{"compound": "wurtzite gallium phosphide", "space_group": "P6_3mc", "experiment": "GaP (F-43m): shear modulus = 56.5 GPa, Young's modulus = 140 GPa", "method": "GFN1-xTB (tight binding)", "shear modulus (Hill average) [GPa]": 38.32, "Young's modulus (Hill average) [GPa]": 97.01, "elastic constant C11 [GPa]": 125.2, "elastic constant C12 [GPa]": 46.88, "elastic constant C13 [GPa]": 32.75, "elastic constant C33 [GPa]": 146.3}
{"compound": "boron phosphide", "space_group": "R-3m", "experiment": "BP (F-43m): shear modulus = 136 GPa, Young's modulus = 362 GPa (polycrystal, nanoindentation)", "method": "PET-OMat-S+D3(BJ) (machine-learned potential)", "shear modulus (Hill average) [GPa]": 155.6, "Young's modulus (Hill average) [GPa]": 353.6, "elastic constant C11 [GPa]": 389.7, "elastic constant C12 [GPa]": 66.60, "elastic constant C13 [GPa]": 36.85, "elastic constant C33 [GPa]": 400.7}
{"compound": "B1 niobium monocarbide", "experiment": "shear modulus = 200 GPa (cubic, 293 K), C11 = 620 GPa (rock salt, single crystal), Poisson's ratio = 0.21 (fcc), Debye temperature = 637 K (NaCl type, 298 K, diffraction, X-ray Debye-Waller factors)", "method": "PBE", "remark": "doubtful", "shear modulus (Hill average) [GPa]": 208.0, "elastic constant C11 [GPa]": 665.3, "Poisson's ratio (Hill average)": 0.220, "longitudinal speed of sound in a polycrystal [km/s]": 8.653, "transverse speed of sound in a polycrystal [km/s]": 5.185, "elastic Debye temperature [K]": 762.0}
{"compound": "O5SbTa", "space_group": "Pm", "method": "MACE-MPA-0 (machine-learned potential)", "remark": "doubtful", "shear modulus (Hill average) [GPa]": 78.62, "Young's modulus (Hill average) [GPa]": 206.3, "Poisson's ratio (Hill average)": 0.312, "longitudinal speed of sound in a polycrystal [km/s]": 6.714, "transverse speed of sound in a polycrystal [km/s]": 3.511, "elastic Debye temperature [K]": 482.5}
{"compound": "AlGa2N4Sc", "space_group": "Cm", "method": "PET-MAD-S 1.6 (machine-learned potential)", "shear modulus (Hill average) [GPa]": 82.66, "Young's modulus (Hill average) [GPa]": 214.7}
{"compound": "MoNbSe8W2", "space_group": "Pmm2", "method": "GFN1-xTB (tight binding)", "shear modulus (Hill average) [GPa]": 28.75, "Young's modulus (Hill average) [GPa]": 72.52, "Poisson's ratio (Hill average)": 0.261}
{"compound": "GeIn6N8Zn", "space_group": "P3m1", "method": "SevenNet-0 (machine-learned potential)", "shear modulus (Hill average) [GPa]": 50.61, "Young's modulus (Hill average) [GPa]": 133.0, "elastic constant C11 [GPa]": 191.9, "elastic constant C12 [GPa]": 92.95, "elastic constant C13 [GPa]": 76.14, "elastic constant C33 [GPa]": 201.0}
{"compound": "PdS2Te2Ti", "space_group": "P2/m", "method": "PET-OMat-S (machine-learned potential)", "shear modulus (Hill average) [GPa]": 19.85, "Young's modulus (Hill average) [GPa]": 49.59, "Poisson's ratio (Hill average)": 0.249, "longitudinal speed of sound in a polycrystal [km/s]": 3.237, "transverse speed of sound in a polycrystal [km/s]": 1.871, "elastic Debye temperature [K]": 217.1}
{"compound": "4H hexagonal silver", "experiment": "Ag (Fm-3m): shear modulus = 30 GPa (bulk), Young's modulus = 83 GPa (bulk reference value)", "method": "EAM (force field)", "shear modulus (Hill average) [GPa]": 29.77, "Young's modulus (Hill average) [GPa]": 81.54, "elastic constant C11 [GPa]": 150.6, "elastic constant C12 [GPa]": 92.61, "elastic constant C13 [GPa]": 70.55, "elastic constant C33 [GPa]": 168.3}
{"compound": "gray selenium", "experiment": "shear modulus = 9.2 GPa (trigonal, isotropic value for single-crystal data), Young's modulus = 23.4 GPa (trigonal, isotropic value calculated from elastic data), C11 = 19.8 GPa (at room temperature, on a single crystal), C12 = 6.6 GPa (single crystal), C13 = 25.2 GPa (trigonal, single crystal, 298 K)", "method": "LDA", "remark": "doubtful: it relaxed to a cell whose proportions differ from the given one's by over 8%", "shear modulus (Hill average) [GPa]": 26.23, "Young's modulus (Hill average) [GPa]": 64.29, "elastic constant C11 [GPa]": 53.42, "elastic constant C12 [GPa]": 15.15, "elastic constant C13 [GPa]": 35.10}
{"compound": "tungsten", "space_group": "Im-3m", "experiment": "shear modulus = 160.2 GPa (295 K, Voigt-Reuss-Hill average of ultrasonic elastic constants), Young's modulus = 407 GPa (bcc, 298 K), C11 = 501 GPa (bcc), C12 = 205 GPa (bcc), C44 = 160.7 GPa (single crystal, 298 K)", "method": "PET-OMat-S (machine-learned potential)", "shear modulus (Hill average) [GPa]": 141.7, "Young's modulus (Hill average) [GPa]": 366.2, "elastic constant C11 [GPa]": 490.4, "elastic constant C12 [GPa]": 194.3, "elastic constant C44 [GPa]": 137.7}
{"compound": "HgSeTeZn", "space_group": "R3m", "method": "PET-MAD-S 1.6+D3(BJ) (machine-learned potential)", "shear modulus (Hill average) [GPa]": 17.29, "Young's modulus (Hill average) [GPa]": 46.28, "elastic constant C11 [GPa]": 69.19, "elastic constant C12 [GPa]": 31.68, "elastic constant C13 [GPa]": 35.29, "elastic constant C33 [GPa]": 92.50}
{"compound": "Ge2Si", "space_group": "P3m1", "method": "GFN1-xTB (tight binding)", "shear modulus (Hill average) [GPa]": 36.67, "Young's modulus (Hill average) [GPa]": 94.31, "elastic constant C11 [GPa]": 127.5, "elastic constant C12 [GPa]": 50.50, "elastic constant C13 [GPa]": 43.21}
{"compound": "AsCa2H", "space_group": "P4/mmm", "method": "PBEsol", "shear modulus (Hill average) [GPa]": 33.39, "Young's modulus (Hill average) [GPa]": 80.80, "elastic constant C11 [GPa]": 99.76, "elastic constant C12 [GPa]": 33.76, "elastic constant C13 [GPa]": 11.64, "elastic constant C33 [GPa]": 105.1}
{"compound": "Ag2Cl3K", "space_group": "Immm", "method": "PBEsol", "shear modulus (Hill average) [GPa]": 6.68, "Young's modulus (Hill average) [GPa]": 18.85, "Poisson's ratio (Hill average)": 0.411, "longitudinal speed of sound in a polycrystal [km/s]": 3.188, "transverse speed of sound in a polycrystal [km/s]": 1.240}
{"compound": "cubic perovskite cesium calcium chloride", "space_group": "Pm-3m", "method": "LDA", "shear modulus (Hill average) [GPa]": 17.03, "Young's modulus (Hill average) [GPa]": 43.67, "elastic constant C11 [GPa]": 75.62, "elastic constant C12 [GPa]": 12.22, "elastic constant C44 [GPa]": 10.94}
{"compound": "BaAl2HfO6", "space_group": "P4/mmm", "method": "MACE-MPA-0 (machine-learned potential)", "shear modulus (Hill average) [GPa]": 89.82, "Young's modulus (Hill average) [GPa]": 231.0, "elastic constant C11 [GPa]": 274.1, "elastic constant C12 [GPa]": 174.1, "elastic constant C13 [GPa]": 106.6, "elastic constant C33 [GPa]": 298.3}
{"compound": "wurtzite beryllium selenide", "space_group": "P6_3mc", "method": "LDA", "shear modulus (Hill average) [GPa]": 58.07, "Young's modulus (Hill average) [GPa]": 141.9, "elastic constant C11 [GPa]": 166.8, "elastic constant C12 [GPa]": 49.63, "elastic constant C13 [GPa]": 34.03}
{"compound": "CaHfPt2", "space_group": "Amm2", "method": "PET-OMAD-S (machine-learned potential)", "shear modulus (Hill average) [GPa]": 37.93, "Young's modulus (Hill average) [GPa]": 102.1, "Poisson's ratio (Hill average)": 0.346, "longitudinal speed of sound in a polycrystal [km/s]": 3.523, "transverse speed of sound in a polycrystal [km/s]": 1.711, "elastic Debye temperature [K]": 212.6}
{"compound": "AlGaN3Sc", "space_group": "P3m1", "method": "PET-MAD-S 1.6 (machine-learned potential)", "shear modulus (Hill average) [GPa]": 149.2, "Young's modulus (Hill average) [GPa]": 369.7, "elastic constant C11 [GPa]": 484.2, "elastic constant C12 [GPa]": 140.1, "elastic constant C13 [GPa]": 85.59, "elastic constant C33 [GPa]": 534.4}
{"compound": "scandium tantalate", "space_group": "P2/c", "system": "in the unit cell of DyTaO4", "method": "PBEsol", "shear modulus (Hill average) [GPa]": 50.28, "Young's modulus (Hill average) [GPa]": 130.9, "Poisson's ratio (Hill average)": 0.302, "longitudinal speed of sound in a polycrystal [km/s]": 5.178, "transverse speed of sound in a polycrystal [km/s]": 2.760}
{"compound": "AlN", "space_group": "Fm-3m", "experiment": "AlN (P63mc): shear modulus = 135 GPa (isotropic average of measured elastic constants); AlN (hexagonal, P63mc): Young's modulus = 310 GPa", "method": "PBEsol", "shear modulus (Hill average) [GPa]": 226.0, "Young's modulus (Hill average) [GPa]": 527.6, "elastic constant C11 [GPa]": 455.7, "elastic constant C12 [GPa]": 168.8, "elastic constant C44 [GPa]": 306.5}
{"compound": "AuO2Sc", "space_group": "R-3m", "method": "PET-OMat-S (machine-learned potential)", "shear modulus (Hill average) [GPa]": 35.38, "Young's modulus (Hill average) [GPa]": 97.13, "elastic constant C11 [GPa]": 181.6, "elastic constant C12 [GPa]": 59.11, "elastic constant C13 [GPa]": 101.1, "elastic constant C33 [GPa]": 331.2}
{"compound": "Cd2MgO4Zn", "space_group": "P3m1", "method": "SevenNet-l3i5 (machine-learned potential)", "shear modulus (Hill average) [GPa]": 28.44, "Young's modulus (Hill average) [GPa]": 78.25, "elastic constant C11 [GPa]": 137.0, "elastic constant C12 [GPa]": 81.32, "elastic constant C13 [GPa]": 84.25, "elastic constant C33 [GPa]": 179.3}
{"compound": "rutile GeO2", "space_group": "P42/mnm", "experiment": "shear modulus = 150.8 GPa (rutile structure, 298 K, isotropic average), Young's modulus = 378 GPa (tetragonal, isotropic average), C11 = 337.2 GPa (single crystal, ultrasonics), C12 = 188.2 GPa (rutile structure, 298 K), C13 = 187.4 GPa (single crystal, ultrasonics)", "method": "PBEsol", "shear modulus (Hill average) [GPa]": 132.1, "Young's modulus (Hill average) [GPa]": 332.5, "elastic constant C11 [GPa]": 291.0, "elastic constant C12 [GPa]": 171.9, "elastic constant C13 [GPa]": 167.2}
{"compound": "MgGa2As2", "space_group": "R-3m", "method": "PET-MAD-S 1.6 (machine-learned potential)", "shear modulus (Hill average) [GPa]": 35.90, "Young's modulus (Hill average) [GPa]": 90.82, "elastic constant C11 [GPa]": 117.7, "elastic constant C12 [GPa]": 37.90, "elastic constant C13 [GPa]": 37.48, "elastic constant C33 [GPa]": 117.9}
{"compound": "Ga6Al2NP7", "space_group": "Pm", "method": "MACE-MPA-0+D3(BJ) (machine-learned potential)", "shear modulus (Hill average) [GPa]": 41.81, "Young's modulus (Hill average) [GPa]": 108.7, "Poisson's ratio (Hill average)": 0.299, "Vickers hardness (empirical estimate) [GPa]": 6.314, "longitudinal speed of sound in a polycrystal [km/s]": 6.156, "transverse speed of sound in a polycrystal [km/s]": 3.295}
{"compound": "AsGa3PSb", "space_group": "P3m1", "method": "PBEsol", "shear modulus (Hill average) [GPa]": 37.17, "Young's modulus (Hill average) [GPa]": 93.68, "elastic constant C11 [GPa]": 117.9, "elastic constant C12 [GPa]": 43.26, "elastic constant C13 [GPa]": 32.18, "elastic constant C33 [GPa]": 135.2}
{"compound": "gadolinium aluminate", "space_group": "P3m1", "experiment": "GdAlO3 (perovskite, Pnma): shear modulus = 120 GPa (isotropic aggregate)", "method": "rigid-ion Morse (force field)", "remark": "doubtful: it relaxed to a cell whose proportions differ from the given one's by over 8%", "shear modulus (Hill average) [GPa]": 36.99, "Young's modulus (Hill average) [GPa]": 99.96, "elastic constant C11 [GPa]": 211.7, "elastic constant C12 [GPa]": 120.9, "elastic constant C13 [GPa]": 60.96, "elastic constant C33 [GPa]": 142.6}
{"compound": "PbTe2Zn", "space_group": "R-3m", "method": "PET-OMAD-S (machine-learned potential)", "shear modulus (Hill average) [GPa]": 17.81, "Young's modulus (Hill average) [GPa]": 47.71, "elastic constant C11 [GPa]": 67.35, "elastic constant C12 [GPa]": 38.55, "elastic constant C13 [GPa]": 38.33, "elastic constant C33 [GPa]": 81.06}
{"compound": "BaO9Sn3Sr2", "space_group": "Cmmm", "method": "MACE-MPA-0 (machine-learned potential)", "shear modulus (Hill average) [GPa]": 83.93, "Young's modulus (Hill average) [GPa]": 209.0, "Poisson's ratio (Hill average)": 0.245, "longitudinal speed of sound in a polycrystal [km/s]": 6.248, "transverse speed of sound in a polycrystal [km/s]": 3.631, "elastic Debye temperature [K]": 496.1}
{"compound": "Bi2Ca2Zn", "space_group": "Ibam", "method": "PET-OMat-S (machine-learned potential)", "shear modulus (Hill average) [GPa]": 14.02, "Young's modulus (Hill average) [GPa]": 37.00}